Simulation summary

Task: estimate the band alignment (HSE06, as a correction to r2SCAN) result for the (0 0 1) surface of H-type La2Si2O7 (against: SiC) (remark: from the mean of two faces 0.5 eV apart; about 0.9 eV less on a face of like energy).
Answer: conduction-band discontinuity ΔEC relative to cubic SiC at the HSE06 level 3.93 eV

Task: estimate the r²SCAN result for alpha-Li3BN2.
Answer: enthalpy of formation -0.96 eV/atom
Measurements on Li3BN2 (P42/mnm) find a formation enthalpy of -534 kJ/mol (give or take 0.029).

Task: estimate the r²SCAN result for K2Sc3Zr6O4N8 [Cm].
Answer: cell volume per atom 13.7 Å3/atom

Task: estimate the r2SCANh result for orthorhombic YAl2N3 [Cmc2_1, orthorhombic].
Answer: net spin moment 0.00 μB/atom

Task: estimate the r²SCAN result for the (1 0 1) surface of tetragonal PtCu [P4/mmm, tetragonal] (slab: large).
Answer: E_ads(H) from r2SCAN -0.59 eV, E_ads(S) from r2SCAN -1.58 eV and r²SCAN adsorption energy difference ΔE_H* − ΔE_S* 0.99 eV

Task: estimate the r²SCAN result for monoclinic Sr5Ga6O14 [P2_1/c, monoclinic].
Answer: enthalpy of formation -2.56 eV/atom

Q: What does r2SCAN+rVV10 give for the (21-30) surface of SrIn2P2 [P63/mmc]?
A: The specific surface energy is 0.94 J m-2.

Task: estimate the r2SCAN+rVV10 result for monoclinic BiAlS3 [Cm, monoclinic].
Answer: enthalpy of formation -0.83 eV/atom

Task: estimate the an optimally tuned hybrid (PBE-based, with a spin-orbit correction) result for tetragonal ZnSiAs2 [P-42c, tetragonal].
Answer: computed lowest direct band gap minus fundamental band gap from the optimally tuned hybrid 0.37 eV

Task: estimate the HSE06 result for rhombohedral GaAlSeS [R3m, rhombohedral].
Answer: computed smallest direct band-gap energy Eg,dir 2.97 eV and computed band-gap energy (incl. SOC) 2.21 eV

Q: What does r2SCAN+rVV10 give for monoclinic Ag12Cd5AlSn5MoTe12Se12 [C2, monoclinic]?
A: The ρ_calc is 5.87 g/cm3, the energy relative to competing phases is 111 meV per atom and the cohesive energy per atom is 3.07 eV/atom.

Task: estimate the HSE06 result for monoclinic LaTa3N6 [P2_1/m, monoclinic].
Answer: computed band gap 1.48 eV

Q: What does HSE06 give for CaLaAlGeN4 [P21]?
A: The cell volume per atom is 13.5 Å3/atom.

Task: estimate the HSE06 result for tetragonal AlTaO4 [P-42_1m, tetragonal].
Answer: cell volume per atom 10.3 Å3/atom
Experiment gives AlTaO4 (C2/m) a volume of 11.73 Å³/atom (diffraction).

Q: What does r²SCAN give for triclinic Mg4ZrN4 [P-1, triclinic]?
A: The net spin moment is 0.00 μB/atom.

Q: What does r2SCAN, against HSE06's band edges give for interstitial F in cubic Sc2O3 [Ia-3]?
A: The donor level below the CBM is 4.39 eV and the acceptor CTL w.r.t. VBM is 1.31 eV.

Q: What does r2SCAN+rVV10 give for the (3 1 0) surface of orthorhombic HgZnBeTe3 [C222_1, orthorhombic]?
A: The VBM depth below vacuum is 5.37 eV.

Task: estimate the r²SCAN result for hexagonal Ra7Ba25O32 [P-6m2, hexagonal].
Answer: ρ_calc 6.83 g/cm3, energy relative to competing phases 16 meV per atom and cohesive energy per atom 5.07 eV/atom

Task: estimate the r2SCAN+rVV10 result for orthorhombic Rb5C6 [C222_1, orthorhombic].
Answer: cell volume per atom 37.8 Å3/atom

Task: estimate the r²SCAN result for hexagonal Na3PtAg2Sn3 [P-62m, hexagonal].
Answer: ρ_calc 6.84 g/cm3, energy relative to competing phases 28 meV per atom, cohesive energy per atom 2.98 eV/atom and N(EF) 0.20 per eV per atom

Task: estimate the r2SCAN+U result for BiCuO3 [R3c].
Answer: enthalpy of formation -0.93 eV/atom

Task: estimate the HSE06 result for CsLaTh2O6 [P63/mmc].
Answer: cell volume per atom 17.5 Å3/atom

Q: What does r²SCAN give for the (0 0 1) surface of tetragonal Sc2GeSe [P4/nmm, tetragonal]?
A: The specific surface energy is 0.39 J m-2.

Task: estimate the r2SCAN+rVV10 result for K3Rh9In3Sn8 [Pmm2].
Answer: cell volume per atom 23.5 Å3/atom